Simulation summary

cubic perovskite CsMgF$_3$, Pm-3m starting model | PET-MAD-S 1.6 (machine-learned potential) | volume: 14.7 Å³ per atom
Ruddlesden-Popper Ba2ZrO4 (space group I4/mmm), +2% uniaxial strain along [001] | rigid-ion Morse (force field) | volume: 17.3 Å³ per atom; vs measured: unstrained Ba2ZrO4 (I4/mmm): volume 17.16 Å³/atom (diffraction)
K$_4$WO$_5$ (space group I4), -1% (110) biaxial strain | PET-OMat-S (machine-learned potential) | volume: 18.6 Å³ per atom
Zr2TiCo2Si3 (space group Cmc21) | DFT (r2SCAN) | volume: 14.8 Å³ per atom
RbBe$_4$As$_3$ (space group P4/mmm) | AM05 | volume: 17.8 Å³ per atom
CdZnSe$_2$ (space group Pmc2$_1$) | PET-OMAD-S (machine-learned potential) | volume: 25.1 Å³ per atom
C1 Na1 O5 Pu1 (space group P63/mmc) | LDA+U | volume: 11.8 Å³ per atom
NbMoAl$_6$ (space group P4/mmm), -4.5% axial strain in the [001] direction | mBEEF | volume: 14.8 Å³ per atom
Na$_2$TlInCl$_4$ (space group Imma) | DFT-PBEsol | volume: 26.5 Å³ per atom
SrZrPI (space group R3m) | MACE-MPA-0 (machine-learned potential) | volume: 27.2 Å³ per atom
Ce$_2$Cu$_2$AlGa$_5$ (space group Amm2) | PET-OMat-S (machine-learned potential) | volume: 18.8 Å³ per atom
Zr$_2$Ir$_2$Al$_3$Ga (space group Cm) | DFT-PBEsol | volume: 16.7 Å³ per atom
Zn$_2$Cd$_3$SSe$_4$ (space group Imm2) | DFT-PBEsol | volume: 25.1 Å³ per atom
Hf$_4$MnCu (space group P4/mmm), -1% axial strain in the [100] direction | DFT-PBEsol | volume: 17.6 Å³ per atom
YCu$_2$Ni$_2$In (space group P$\bar{4}$m2) | DFT-PBEsol | volume: 14.6 Å³ per atom
Cs2SnGeI6 (space group R3m), +1% uniaxial strain along [11-20] | PET-MAD-S 1.6 (machine-learned potential) (remark: doubtful: the cells may differ in a second way, such as a distortion that only some of them made, so their differences needn't come from the stated change) | volume: 46.6 Å³ per atom
L12 TiPd$_3$ (space group Pm$\bar{3}$m), -2.4% (111) biaxial strain | SevenNet-l3i5 (machine-learned potential) | volume: 14.8 Å³ per atom; vs measured: unstrained TiPd3 (Pm-3m): volume 13.94 Å³/atom (diffraction)
SrNiPb2 (space group Cmcm) | DFT-PBEsol | volume: 26.0 Å³ per atom
GaAl4AsSb4 (space group Cm) | DFT (r2SCAN) | volume: 28.0 Å³ per atom
HfSn$_2$Se$_6$ (space group R$\bar{3}$) | HSE06+D3 | volume: 26.8 Å³ per atom
V$_2$ReAl (space group P4$_2$/mmc) | MS1 | volume: 13.7 Å³ per atom
Hg$_3$Zn$_2$STe$_4$ (space group R3m) | Stillinger-Weber (force field) | volume: 29.3 Å³ per atom
Ni2PdAgIn2 (space group Amm2) | DFT (r2SCAN) | volume: 17.9 Å³ per atom
Pb$_3$MoO$_6$ (space group C2/m), -1% (001) biaxial strain | PET-MAD-S 1.6 (machine-learned potential) | volume: 15.4 Å³ per atom
AuCu$_4$Mg$_3$Zn (space group Fmm2) | DFT-PBEsol | volume: 14.5 Å³ per atom
NbMoWReSe8 (space group Pmm2), -0.75% biaxial strain in the (010) plane | HSE06+D3(BJ) | volume: 18.5 Å³ per atom
ZrNiSi$_2$ (space group Cmcm) | DFT (r2SCAN) | volume: 14.5 Å³ per atom
HfTa4Fe (space group C2/m) | DFT-PBEsol | volume: 16.9 Å³ per atom
2H-MoTe$_2$, -0.75% (11$\bar{2}$0) biaxial strain | DFT (LDA) | volume: 23.8 Å³ per atom; vs measured: unstrained MoTe2 (P63/mmc): volume 24.96 Å³/atom (diffraction)
Hf2Zr2O (space group P4/mmm) | DFT (LDA) | volume: 17.4 Å³ per atom
TiMo$_4$ (space group C2/m), +1% (010) biaxial strain | EAM (force field) | volume: 16.2 Å³ per atom
Co$_2$PtNi$_3$ (space group P3m1), -2.4% (0001) biaxial strain | DFT-PBEsol | volume: 11.1 Å³ per atom